Calculated properties

Task: estimate the r2SCAN+U result for monoclinic Sr2NbMoO6 (space group C2/m).
Answer: calculated least direct gap 2.05 eV

Q: What does r2SCAN give for double perovskite LiNd2OsO6 (remark: 4f levels left out)?
A: The calculated least direct gap is 1.21 eV and the calculated band gap with spin-orbit coupling is 1.08 eV.

Task: estimate the r2SCAN result for monoclinic YWN3 (space group P2_1/m).
Answer: calculated least direct gap 1.75 eV and calculated band gap with spin-orbit coupling 1.75 eV

Q: What does r2SCAN give for orthorhombic CaNb3O6 (space group Immm)?
A: The calculated least direct gap is 0.21 eV.

Task: estimate the r2SCAN+U result for triclinic BaCo4InO7 (space group P1).
Answer: calculated least direct gap 0.85 eV

Q: What does r2SCAN+U give for Sr2MnAlO5 (space group Ima2)?
A: The calculated least direct gap is 1.62 eV.

Q: What does r2SCAN give for orthorhombic Bi3AlO6 (space group Cmc2_1)?
A: The calculated least direct gap is 3.35 eV and the calculated band gap with spin-orbit coupling is 2.51 eV.

Task: estimate the r2SCAN+rVV10 result for rhombohedral ordered Sr0.5Ca0.5S (space group R-3m).
Answer: calculated least direct gap 3.41 eV

Task: estimate the r2SCAN+rVV10 result for rhombohedral SnS2 (space group R-3m).
Answer: calculated least direct gap 1.97 eV and calculated band gap with spin-orbit coupling 1.68 eV
Experimentally, SnS2 (CdI2 type (C6), P-3m1) has a smallest direct gap of 2.88 eV (direct transition, optical absorption). Experimentally, SnS2 (P-3m1) has a band gap of 2.22 eV (single crystal, n-type, grown by chlorine vapor transport).

Task: estimate the r2SCAN result for tetragonal CeCdAsO (space group P4/nmm).
Answer: calculated least direct gap 0.63 eV

Task: estimate the r2SCAN+rVV10 result for orthorhombic K2CuBr3 (space group Pnma).
Answer: calculated least direct gap 2.43 eV

Q: What does r2SCAN+U give for orthorhombic BaGd2NiO5 (space group Immm)?
A: The calculated least direct gap is 2.85 eV.

Q: What does r2SCAN+U give for trigonal NiSnTeO6 (space group P-31c)?
A: The calculated least direct gap is 1.39 eV and the calculated band gap with spin-orbit coupling is 1.38 eV.

Q: What does r2SCAN+rVV10 give for UOBr3 (space group P42/mnm)?
A: The calculated least direct gap is 1.32 eV and the calculated band gap with spin-orbit coupling is 1.06 eV.

Task: estimate the r2SCAN+rVV10 result for orthorhombic Pb3SnTe4 (space group Pmn2_1).
Answer: calculated least direct gap 0.98 eV and calculated band gap with spin-orbit coupling 0.58 eV

Task: estimate the r2SCAN result for orthorhombic Na2PtS2 (space group Cmc2_1).
Answer: calculated least direct gap 1.92 eV and calculated band gap with spin-orbit coupling 1.41 eV

Task: estimate the r2SCAN+rVV10 result for rhombohedral ordered CdTe0.25S0.75 (space group R3m).
Answer: calculated least direct gap 0.21 eV and calculated band gap with spin-orbit coupling 0.00 eV

Q: What does r2SCAN give for tetragonal BaSr2Ti2O7 (space group I4/mmm)?
A: The calculated least direct gap is 2.47 eV.

Q: What does r2SCAN give for monoclinic Sr2Sb2O2S3 (space group C2/m)?
A: The calculated least direct gap is 1.44 eV and the calculated band gap with spin-orbit coupling is 1.29 eV.
Measurements on Sr2Sb2O2S3 (P21/c) find a band gap of 2.44 eV (powder, diffuse reflectance).

Q: What does r2SCAN+U give for triclinic MnSnF4 (space group P-1)?
A: The calculated least direct gap is 3.43 eV and the calculated band gap with spin-orbit coupling is 3.39 eV.

Task: estimate the r2SCAN result for trigonal CaLaAgF6 (space group P3).
Answer: calculated least direct gap 4.12 eV

Task: estimate the r2SCAN+U result for monoclinic MnVF5 (space group C2/c).
Answer: calculated least direct gap 1.66 eV

Q: What does r2SCAN give for spinel MgGa2O4 (space group Fd-3m)?
A: The calculated least direct gap is 4.11 eV.

Q: What does r2SCAN give for orthorhombic Sr2ErCu2GaO7 (space group Ima2) (remark: 4f levels left out)?
A: The calculated least direct gap is 1.27 eV.

Q: What does r2SCAN give for rhombohedral Gd3InO6 (space group R-3)?
A: The calculated least direct gap is 4.13 eV.

Task: estimate the r2SCAN result for BaPr2ZnO5 (space group I4/mcm) (remark: 4f levels left out).
Answer: calculated least direct gap 3.71 eV

Q: What does r2SCAN give for tetragonal RbAlF4 (space group P4/mbm)?
A: The calculated least direct gap is 8.31 eV.

Q: What does r2SCAN+U give for perovskite SmMnO3 (remark: 4f levels left out)?
A: The calculated least direct gap is 0.38 eV.

Q: What does r2SCAN give for monoclinic Cu2HgGeTeS3 (space group Cm)?
A: The calculated least direct gap is 0.20 eV and the calculated band gap with spin-orbit coupling is 0.17 eV.

Q: What does r2SCAN+rVV10 give for monoclinic NbS2Cl2 (space group C2/m)?
A: The calculated least direct gap is 1.64 eV.

Task: estimate the r2SCAN result for tetragonal ordered PbZr0.5Ti0.5O3 (space group P4mm).
Answer: calculated least direct gap 3.38 eV and calculated band gap with spin-orbit coupling 2.62 eV

Task: estimate the r2SCAN result for orthorhombic BaHfF6 (space group Cmme).
Answer: calculated least direct gap 8.09 eV and calculated band gap with spin-orbit coupling 7.92 eV